Benchmark for jarosite-type KFe3(SeO4)2(OH)6

### Volume
| source | value | notes |
|---|---|---|
| r2SCAN+U | 10.73 Å³/atom | calculated |
| measured | 10.61 Å³/atom | 183 K, diffraction |